DFT results

We ran PBE0 on SnAg<sub>2</sub>Se<sub>3</sub> (space group Cmc2<sub>1</sub>) (biaxially strained by -4.5% in the (001) plane) and found that its calculated direct band gap is 1.241 eV. We ran PBEsol on AgNi2VS4 (space group P-42m) (+2% biaxial strain in the (001) plane, other dimensions held) and found that its average in-plane stress (tensile positive) is 2.227 GPa. When rock-salt CdTe (space group Fm-3m) (-1.5% biaxial strain in the (110) plane) is calculated with HSE06, the mean density of states in a window of roughly ±0.2 eV centred on E<sub>F</sub> is 0.311 states/eV per atom, the average Fermi velocity is 5.316 10⁵ m/s, the E<sub>strained</sub> − E<sub>unstrained</sub> is 3.997 meV atom⁻¹ and the average in-plane stress (tensile positive) is -1.372 GPa. When CuMn<sub>2</sub>Ge (space group P4/mmm) (magnetic moments in a 90° spiral) is calculated with PBEsol, the net magnetic moment μ is 0.00 μ_B/atom. We ran r2SCAN on MoSrF<sub>6</sub> (space group R-3m) and found that its net magnetic moment μ is 0.25 μ_B/atom. When LaBaTe<sub>2</sub>F (space group P4/nmm) is calculated with PET-MAD-S 1.6+D3(BJ) (machine-learned potential), the minimum optical phonon frequency ω<sub>min</sub> at the Γ point (imaginary modes negative) is 26.89 1/cm. We ran r2SCAN+rVV10 on PtMo<sub>2</sub>VTe<sub>8</sub> (space group P2/m) and found that its mean density of states in a window of roughly ±0.4 eV centred on E<sub>F</sub> is 0.501 states/eV per atom, its spin polarisation of the electronic states near the Fermi level is 16.26 % and its largest on-site spin moment is 1.874 Bohr magnetons. We ran r2SCAN+D3(BJ) on C<sub>8</sub>H<sub>6</sub>Se<sub>2</sub> (space group P2<sub>1</sub>/c) (pressure: 3 GPa) and found that its mean atomic volume is 10.3 Å3/atom. When CaOF (space group C2/m) (biaxially strained by +3.6% in the (001) plane) is calculated with r2SCAN, the average in-plane stress (tensile positive) is 4.708 GPa. We ran r2SCAN on SrPb2Te3 (space group P-3m1) and found that its Debye temperature from elastic wave velocities is 186.5 K. We ran rSCAN on AlCuF<sub>5</sub> (space group Immm) and found that its largest on-site spin moment is 0.821 Bohr magnetons. We ran HISS on Ni<sub>2</sub>PtCoSi<sub>4</sub> (space group I4mm) (I4mm ordered phase, 20% dissimilar pairs) (remark: doubtful: it includes the strain energy of another functional's geometry) and found that its ΔE relative to the I4mm ordered structure (100% unlike pairs) is 3.041 meV atom⁻¹. We ran r2SCAN on Be<sub>3</sub>SeTe<sub>2</sub> (space group Cc) and found that its mean atomic volume is 20.8 Å3/atom. When ZrSi<sub>3</sub>C<sub>4</sub> (space group Amm2) is calculated with MACE-MPA-0 (machine-learned potential), the Voigt–Reuss–Hill shear modulus is 54.89 GPa, the E<sub>VRH</sub> is 150.1 GPa, the ν (Hill average) is 0.368, the longitudinal wave speed c<sub>L</sub> in a polycrystal is 8.209 km s⁻¹, the transverse acoustic velocity v<sub>T</sub> in polycrystalline form is 3.755 km s⁻¹ and the Debye temperature from elastic wave velocities is 551.6 K. When β-CuCNS (space group R3m) is calculated with GLLB-SC, the calculated direct band gap is 4.230 eV. In the lab, CuCNS (rhombohedral beta-CuCNS, R3m) shows a smallest direct gap of 3.84 eV (film, UV-vis absorption). We ran rVV10 on C<sub>10</sub>H<sub>6</sub>Te<sub>2</sub> (space group P-1) and found that its hole effective mass (harmonic mean over directions) is 1.516 mₑ. When Cu2FeGaSe4 (space group I-42m) is calculated with PBEsol, the density ρ is 5.642 g/cm^3, the average nearest-neighbor distance ⟨d<sub>NN</sub>⟩ is 2.375 Å, the cell length a is 5.528 Å, the lattice parameter c is 10.95 Å and the average nearest-neighbor distance at the 4-coordinate Fe site is 2.364 Å. When TiSeHBr (space group R3m) is calculated with rev-vdW-DF2, the minimum optical phonon frequency ω<sub>min</sub> at the Γ point (imaginary modes negative) is 121.8 1/cm. We ran r2SCAN on Ga<sub>2</sub>Ni<sub>4</sub>FeMn (space group P4/mmm) (uniaxially strained by +1% along [001]) and found that its calculated E<sub>g</sub> is 0.00 eV. When MnK<sub>2</sub>Se<sub>2</sub> (space group Ibam) is calculated with PET-OMat-S (machine-learned potential) (remark: not the ground state), the compression modulus is 21 GPa. When Ca<sub>2</sub>SnO<sub>4</sub> (calcium orthostannate) (space group I4/mmm) (pressure: 16 GPa) is calculated with vdW-DF3-opt2, the mean atomic volume is 12.5 Å3/atom. As measured, Ca2SnO4 (Pbam) at ambient pressure has a volume of 13.02 Å³/atom (diffraction). We ran PBEsol on AlB2-type Ga<sub>2</sub>Ba and found that its density ρ is 5.517 g/cm^3, its average nearest-neighbor distance ⟨d<sub>NN</sub>⟩ is 2.871 Å, its cell length a is 4.373 Å, its lattice parameter c is 5.029 Å and its average nearest-neighbor distance at the 12-coordinate Ba site is 3.563 Å. As measured, it has a = 4.432, c = 5.082 Å (Guinier powder XRD). When DyLi2Pb (space group Fm-3m) (on the lattice of DyPd2Pb) is calculated with HISS, the mean density of states in a window of roughly ±0.2 eV centred on E<sub>F</sub> is 0.051 states/eV per atom, the spin polarisation of the electronic states near the Fermi level is 47.97 % and the largest on-site spin moment is 4.031 Bohr magnetons. When SnSiAs<sub>2</sub> (space group I-42d) is calculated with r2SCAN, the density ρ is 5.060 g/cm^3, the average nearest-neighbor distance ⟨d<sub>NN</sub>⟩ is 2.504 Å, the cell length a is 6.798 Å, the lattice parameter c is 8.425 Å and the average nearest-neighbor distance at the 4-coordinate Sn site is 2.930 Å.